Calculated properties

[WC] Mo: cell volume per atom = 16 Å^3/atom; vs experimental value: volume = 15.57 Å³/atom (diffraction)
[DFT-PBEsol] SnGe3 in R3m, +2% uniaxial strain along [0001], other dimensions held: near-Fermi-level density of states (DOS, window half-width ≈ 0.2 eV) = 0.076 states/eV per atom, E(ε) − E(0) = 3.589 meV atom⁻¹, axial stress under uniaxial loading (tensile positive) = 2.307 GPa
[DFT-PBEsol] zinc-blende GaN in F4̄3m, -2.4% biaxial strain in the (001) plane (remark: without LO-TO splitting): ω_max(Γ) = 563 cm-1; vs experimental value: unstrained GaN (F-43m): highest zone-centre phonon = 552 cm⁻¹
[DFT-PBEsol] Al₄HfTaC₅ in R3m: near-Fermi-level density of states (DOS, window half-width ≈ 0.4 eV) = 0.181 states/eV per atom
[PBE0] ordered WS₁.₅Se₀.₅ in P3m1: calculated lowest direct band-gap energy E_dir = 2.642 eV
[DFT-PBE] CaNiPI in R3m: near-Fermi-level density of states (DOS, window half-width ≈ 0.2 eV) = 0.820 states/eV per atom, average Fermi velocity = 2.308 10⁵ m/s, DOS spin polarization near EF = 12.01 %, max. atomic spin moment ms = 0.201 μB
[DFT-PBE] MnZnOS in P3m1, -0.75% uniaxial strain along [0001]: a = 3.656 Å, c-axis lattice parameter = 5.774 Å, mass density = 4.184 g cm⁻³, average nearest-neighbor distance = 2.112 Å, minimum first-shell coordination distance d_min of Mn = 2.155 Å, longest center-to-vertex distance in the Mn coordination polyhedron = 2.155 Å
[rVV10] HfSeTe in P3m1 (remark: doubtful: it includes the strain energy of another functional's geometry): enthalpy of formation = -1.0 eV/atom
[PBE+D3(BJ)] Se in P3₁21, +2% uniaxial strain along [11-20] (remark: without LO-TO splitting): ω_max(Γ) = 205 cm-1; vs experimental value: unstrained Se (chain-structured selenium, P3121): highest zone-centre phonon = 236 cm⁻¹ (powder, Raman spectroscopy)
[GLLB-SC] Pb3HfZrTiO9 in P3m1, -1% biaxial strain in the (0001) plane (remark: doubtful): me* = 1.77 m_0
[DFT-PBEsol] ordered Cs₀.₅Rb₀.₅TlBr₀.₅Cl₂.₅ in Imm2: enthalpy of formation = -1.3 eV/atom
[MACE-MPA-0 (machine-learned potential)] In₂GaAl₃N₆ in Cm, -1.6% uniaxial strain along [010]: E(ε) − E(0) = 2.435 meV atom⁻¹, axial stress under uniaxial loading (tensile positive) = -3.965 GPa
[r²SCAN+rVV10] Sc₅AlN₆ in P6̄m2: lowest zone-centre optic mode frequency (negative when imaginary) = 141.2 cm-1
[DFT-PBE] LiSbTi₂S₆ in R3, +1.5% uniaxial strain along [0001], other dimensions held: average nearest-neighbor distance = 2.434 Å, minimum first-shell coordination distance d_min of S = 2.373 Å, longest center-to-vertex distance in the S coordination polyhedron = 2.826 Å
[GW (G₀W₀@PBE)] GaP, +1% uniaxial strain along [110]: calculated band gap = 2.0 eV; vs experimental value: GaP (F-43m): band gap = 2.3 eV (p-type)
[PBEsol+D3(BJ)] Na₄SnO₃ in Cc: reciprocal of the direction-averaged inverse hole effective mass = 2.022 m_0
[DFT-PBE] Ta₂O₅ in Pmm2, +2% biaxial strain in the (001) plane, other dimensions held: E(ε) − E(0) = 13.03 meV atom⁻¹, avg. in-plane stress (+ = tension) = 8.608 GPa
[optB88-vdW] PdNiSi in P3m1 (remark: doubtful: it relaxed to a cell whose proportions differ from the given one's by over 8%): near-Fermi-level density of states (DOS, window half-width ≈ 0.2 eV) = 0.418 states/eV per atom
[GW (G₀W₀@PBE)] BN in F-43m: calculated band gap = 6.0 eV; vs experimental value: band gap = 6.1 eV (zinc blende, indirect)
[MACE-MPA-0 (machine-learned potential)] CoNi₃Si₄ in Pm, +3% shear strain between [100] and [010]: E(ε) − E(0) = 4.348 meV atom⁻¹, shear stress τ = 3.881 GPa
[PET-MAD-S 1.6 (machine-learned potential)] NaAgF₂ in P4/mmm: bulk modulus B = 60 GPa
[MACE-MPA-0+D3(BJ) (machine-learned potential)] Sn₂PbSiO₈ in C2: enthalpy of formation = -1.8 eV/atom
[DFT-HSE06] KH₂OCl in Cmcm: calculated lowest direct band-gap energy E_dir = 6.600 eV
[PBE+D3(BJ)] Hf₂ZrSSe₅ in P3m1, +1.6% biaxial strain in the (0001) plane: calculated band gap = 0.3 eV
[RPBE] cubic K2SnBr6 in Fm-3m, -0.5% biaxial strain in the (110) plane: E(ε) − E(0) = 0.125 meV atom⁻¹, avg. in-plane stress (+ = tension) = -0.114 GPa
[DFT-PBEsol] Cs₄V₂S₅ in Cm, -0.8% biaxial strain in the (010) plane (remark: doubtful): near-Fermi-level density of states (DOS, window half-width ≈ 0.4 eV) = 0.365 states/eV per atom, DOS spin polarization near EF = 92.11 %
[PET-OMat-S (machine-learned potential)] Al₃AsSb₂ in P3m1, -3% uniaxial strain along [11-20]: cell volume per atom = 27 Å^3/atom
[DFT-PBEsol] TaVN in P4/nmm: near-Fermi-level density of states (DOS, window half-width ≈ 0.2 eV) = 0.491 states/eV per atom
[GW (G₀W₀@PBE)] CuPt-ordered Ga₀.₅Al₀.₅As: calculated lowest direct band-gap energy E_dir = 1.450 eV
[DFT-PBEsol] Pb3S2Se in P-3m1: enthalpy of formation = -0.5 eV/atom
[DFT-PBEsol] SnSSe, free-standing 2D crystal (remark: doubtful): ionisation energy = 5.9 eV
[DFT-PBEsol] open-framework Si (Si24) in Cmcm, +3% biaxial strain in the (100) plane: cell volume per atom = 23 Å^3/atom; vs experimental value: unstrained Si (Fd-3m): volume = 20.02 Å³/atom (300 K, diffraction)